formula	symmetry	system	method	remark	result	expt.
Ca$_2$ThTeS$_3$	Amm2	-	PBEsol	-	mean atomic volume 27.8 Å³/atom	-
Ga$_2$Al$_2$PN$_3$	R3m	-	r2SCAN	-	mass per unit volume 4.309 g/cc; mean NN distance 1.978 angstrom; unit-cell edge length a 3.280 angstrom; c 33.05 angstrom; N-site bond length averaged over the 4 nearest neighbours 1.968 angstrom	-
Li2MgCdBiSb	Pmm2	-	r²SCANh	-	computed smallest direct gap 1.229 eV	-
CaHfNbIr2	I-4m2	-	PBEsol	without LO-TO splitting	ω$_{max}$(Γ) 229 cm-1	-
Cu$_2$HgIn$_2$Se$_5$	Cm	-	GAM	-	lowest q = 0 optical phonon frequency ν$_{opt}$ (minus sign if imaginary) 25.13 cm-1	-
Ti$_2$TaNb$_3$	P3m1	-	LDA	-	computed energy gap 0.00 eV	-
wurtzite ZnO	P6$_3$mc	under +6.75% shear between [0001] and [1$\bar{1}$00]	HSEsol	-	computed smallest direct gap 2.311 eV	unstrained ZnO (P63mc): band gap 3.35 eV (300 K)
PrSF	P4/nmm	-	B1WC	-	magnetization M 0.67 Bohr magnetons per atom	-
Sb2S3	R-3m	-	HSE06+D3	-	computed energy gap 0.89 eV	Sb2S3 (orthorhombic, Pnma): band gap 1.72 eV (298 K, direct)
Ga$_2$Te$_3$	Imm2	-	r2SCAN	-	lowest q = 0 optical phonon frequency ν$_{opt}$ (minus sign if imaginary) 33.15 cm-1	-
MgCd$_4$Se$_5$	R3m	(0001)-plane biaxial strain: +1.2%	r2SCAN	-	strain energy 2.189 meV atom⁻¹; average in-plane normal stress (+ tensile, − compressive) 1.020 GPa	-
Sc2C	R-3m	-	BEEF-vdW	-	mean atomic volume 17.7 Å³/atom	-
Ni$_5$PtCu$_4$Ga$_2$	C2/m	-	HSE06	doubtful: it relaxed to a cell whose proportions differ from the given one's by over 8%	average DOS within approximately ±0.4 eV of the Fermi level 0.288 states/eV per atom; energy relative to the composition-weighted average of Ni$_3$Cu$_2$Ga and Pt$_3$Cu$_2$Ga in their Cmmm forms 17.62 meV atom⁻¹	-
Na$_2$GeN$_2$	I4/mmm	(100)-plane biaxial strain: +1.5%	PBEsol	without LO-TO splitting	ω$_{max}$(Γ) 942 cm-1	-
RaPbSO$_6$	P312	-	PBEsol	-	bulk elastic modulus 92 GPa	-
GeO$_2$	I4$_1$/amd	-	PBEsol	-	mean atomic volume 10.5 Å³/atom	GeO2 (P42/mnm): volume 9.21 Å³/atom (diffraction)